First-principles data

HSE gives ScCl3 (Pm-3m) a calculated VBM–CBM gap of 4.05 eV.
DSH predicts that monoclinic SnTiO$_{3}$ (P2$_{1}$/m, #11) has a calculated VBM–CBM gap of 3.69 eV. In experiments on SnTiO3 (R-3), the band gap is 1.82 eV (powder, diffuse reflectance).